B2 NiAl (Pm-3m) by GGA-PBEsol => formation energy per atom -0.7 eV per atom; vs measured: formation enthalpy = -120 kJ/mol (B2)
MgGePAs (R3m, #160) by PET-OMat-S (machine-learned potential) => formation energy per atom -0.1 eV per atom
wurtzite ZnTe by GGA-PBEsol => formation energy per atom -0.4 eV per atom; vs measured: ZnTe (F-43m): formation enthalpy = -28.1 kcal/mol (298 K)
MgSr$_2$B$_2$S$_6$ (C2/m, #12) by PET-OMAD-S+D3(BJ) (machine-learned potential) => formation energy per atom -1.4 eV per atom
CuMnAl$_2$ (P4/mmm, #123) by optB88-vdW (remark: doubtful: it includes the strain energy of another functional's geometry) => formation energy per atom -0.2 eV per atom
tetragonal BaSnF4, two-dimensional (2D) nanosheet, layer number N = 1 by SevenNet-0+D3(BJ) (machine-learned potential) => formation energy per atom -3.1 eV per atom
AlBN$_2$ (R3m, #160) by PBE+D3 (remark: doubtful: it includes the strain energy of another functional's geometry) => formation energy per atom -1.2 eV per atom
Mg$_4$KAsO$_3$ (P$\bar{6}$m2, #187) by GGA-PBE => formation energy per atom -1.7 eV per atom
Al$_2$PCl (Pmn2$_1$, #31) by r2SCAN+D3(BJ) (remark: doubtful: it includes the strain energy of another functional's geometry) => formation energy per atom -0.7 eV per atom
Ga$_3$Te$_2$Se (Cm, #8), atomically thin sheet, 1 layer by MACE-MPA-0+D3(BJ) (machine-learned potential) => formation energy per atom -0.3 eV per atom
ZrHfO$_4$ (I4$_1$/a, #88) by GGA-PBE (remark: doubtful: it includes the strain energy of another functional's geometry) => formation energy per atom -3.5 eV per atom
MnP-type CrP by r²SCAN (remark: doubtful: it includes the strain energy of another functional's geometry) => formation energy per atom -0.4 eV per atom; vs measured: formation enthalpy = -124 kJ/mol (give or take 0.044, at 298 K, by chemical transport)
MoTaC$_2$ (P$\bar{6}$m2, #187) by PET-MAD-S 1.6 (machine-learned potential) => formation energy per atom -0.3 eV per atom
D022 NbPd3 (I4/mmm) by GGA-PBE => formation energy per atom -0.4 eV per atom
TaCu$_3$SeS$_3$ (R3m, #160) by r2SCAN+rVV10 (remark: doubtful: it includes the strain energy of another functional's geometry) => formation energy per atom -0.7 eV per atom
Os$_4$ScLu (P6$_3$mc, #186) by r²SCAN => formation energy per atom -0.4 eV per atom
PtSnS$_2$Se$_2$ (P2/m, #10) by rev-vdW-DF2 => formation energy per atom -0.4 eV per atom
NiPdCo (I4mm, #107) by PET-OMat-S (machine-learned potential) => formation energy per atom 0.0 eV per atom
In$_4$As$_3$P (P$\bar{4}$3m, #215) by MACE-MPA-0 (machine-learned potential) => formation energy per atom -0.2 eV per atom
TiZrSi$_2$ (Pmn2$_1$, #31) by GGA-PBEsol => formation energy per atom -0.9 eV per atom
Al$_3$P$_2$As (C222, #21) by GGA-PBEsol => formation energy per atom -0.5 eV per atom
Ta$_3$Ge$_5$Si (C2, #5) by GGA-PBEsol => formation energy per atom -0.4 eV per atom
GaAl$_2$In$_3$P$_3$As$_3$ (Cm, #8) by revPBE (remark: doubtful: it includes the strain energy of another functional's geometry) => formation energy per atom -0.3 eV per atom
In2SeS (P63mc), sheet, 1 layer by r2SCAN+D3(BJ) (remark: doubtful: it includes the strain energy of another functional's geometry) => formation energy per atom -0.7 eV per atom
NbTaNa$_2$S$_6$ (R3, #146) by AM05 => formation energy per atom -1.1 eV per atom
ZrSnSe4 (C2/m) by r2SCAN+rVV10 => formation energy per atom -1.0 eV per atom
chalcopyrite GaCuS$_2$ by GGA-PBEsol => formation energy per atom -0.6 eV per atom
ReW$_3$ (Pm$\bar{3}$n, #223) by GGA-PBEsol => formation energy per atom 0.0 eV per atom
Li$_{15}$Si$_4$ (I$\bar{4}$3d, #220) by WC (remark: doubtful: it includes the strain energy of another functional's geometry) => formation energy per atom -0.2 eV per atom; vs measured: formation enthalpy = -0.238 eV per atom (by scanning calorimetry of its transformation)
PtRuPd2Ni2Si3 (Amm2) by GGA-PBEsol => formation energy per atom -0.6 eV per atom
NbTaAsP (Imm2, #44) by GGA-PBE (remark: doubtful: it includes the strain energy of another functional's geometry) => formation energy per atom -0.8 eV per atom
CaPb3I8 (P-3m1) by PET-OMat-S+D3(BJ) (machine-learned potential) => formation energy per atom -1.2 eV per atom